With DFT (r2SCAN), we obtain for GaAlO3 [Cc] a volume per atom of 13.8 Å³/atom.

With PET-OMat-S (machine-learned potential), we obtain for beta-Ga2O3 a volume per atom of 11.0 Å³/atom. Measurements on it find a volume of 10.44 Å³/atom (273 K, diffraction).

Calculations on antiperovskite Ca3OSn [Pm-3m] with SevenNet-0 (machine-learned potential) yield a volume per atom of 22.7 Å³/atom. Experimentally, Ca3OSn (Pm-3m) has a volume of 22.59 Å³/atom (diffraction).

Calculations on H4VZr [R-3m] with DFT-PBE yield a volume per atom of 7.9 Å³/atom.

Calculations on cubic F2Sr [Fm-3m] with DFT (r2SCAN) yield a volume per atom of 16.2 Å³/atom. Experiment gives it a volume of 15.54 Å³/atom (diffraction).

Calculations on LaYTaNbO8 [C2] with DFT-PBEsol yield a volume per atom of 12.8 Å³/atom.

With DFT-PBEsol, we obtain for chalcopyrite AlCuTe2 a volume per atom of 26.9 Å³/atom.

Calculations on Si4TiW [F222] with MACE-MPA-0 (machine-learned potential) yield a volume per atom of 13.7 Å³/atom.

Calculations on CNTi4 [I-4m2] with DFT-PBEsol yield a volume per atom of 12.7 Å³/atom.

Calculations on GaAlGeO5 [Pc] with DFT-PBE yield a volume per atom of 12.3 Å³/atom.

With PBE+D3(BJ), we obtain for Ga2SeTe [R3m] a volume per atom of 27.1 Å³/atom.

Calculations on GeNi2Si [Pmn21] with DFT-PBE yield a volume per atom of 13.0 Å³/atom.

Calculations on Na2MgCl4 [Pbam] with DFT-PBEsol yield a volume per atom of 21.9 Å³/atom.

Calculations on monoclinic Ag2CO3 with DFT (r2SCAN) yield a volume per atom of 12.5 Å³/atom. In the lab, it shows a volume of 12.57 Å³/atom (diffraction).

With DFT-PBEsol, we obtain for PtNiGe2 [P21/m] a volume per atom of 14.7 Å³/atom.

With MACE-MPA-0 (machine-learned potential), we obtain for MgS [P42/mnm] a volume per atom of 24.4 Å³/atom. In the lab, MgS (Fm-3m) shows a volume of 17.61 Å³/atom (diffraction).

With r²SCAN+D3(BJ), we obtain for HgSeTeZn [R3m] a volume per atom of 28.5 Å³/atom.

Calculations on Sn2PbSi2Ge5 [C2] with MACE-MPA-0 (machine-learned potential) yield a volume per atom of 26.2 Å³/atom.

With SevenNet-l3i5+D3(BJ) (machine-learned potential), we obtain for S3Sb2 [R-3m] a volume per atom of 23.0 Å³/atom. Experimentally, S3Sb2 (Pnma) has a volume of 24.30 Å³/atom (diffraction).

Calculations on Se2Si [I-42d] with DFT-PBEsol yield a volume per atom of 25.4 Å³/atom. In experiments on Se2Si (Ibam), the volume is 28.28 Å³/atom (diffraction).

Calculations on AlInO3 [Cm] with SevenNet-l3i5 (machine-learned potential) yield a volume per atom of 11.9 Å³/atom.

With SevenNet-l3i5 (machine-learned potential), we obtain for tetragonal InLiO2 a volume per atom of 11.4 Å³/atom.

Calculations on ThSc [P4/mmm] with DFT (r2SCAN) yield a volume per atom of 28.5 Å³/atom.

With DFT (LDA), we obtain for Mg8O5S3 [C2] a volume per atom of 15.5 Å³/atom.

Calculations on Pd5Pt3GeSi7 [Pm] with DFT-PBEsol yield a volume per atom of 14.8 Å³/atom.

Calculations on AsIn2Sb [P-4m2] with revPBE yield a volume per atom of 33.8 Å³/atom.

With PBE+D3(BJ), we obtain for HfZrCl8 [P2] (remark: doubtful) a volume per atom of 27.4 Å³/atom.

Calculations on CrB-type CaSi [Cmcm] with DFT-PBEsol yield a volume per atom of 23.1 Å³/atom. Experimentally, it has a volume of 24.22 Å³/atom (diffraction).

Calculations on HfPt2S6 [C2/m] with PBE+D3(BJ) yield a volume per atom of 19.3 Å³/atom.

Calculations on MoSi6W2 [C2/m] with DFT-PBEsol yield a volume per atom of 13.3 Å³/atom.

With PET-OMat-S (machine-learned potential), we obtain for pyrophanite (MnO3Ti) (remark: not the ground state) a volume per atom of 11.3 Å³/atom. In the lab, MnO3Ti (R-3) shows a volume of 10.89 Å³/atom (diffraction).

With PET-MAD-S 1.6+D3(BJ) (machine-learned potential), we obtain for In4SSe2Te [Cm] a volume per atom of 30.1 Å³/atom.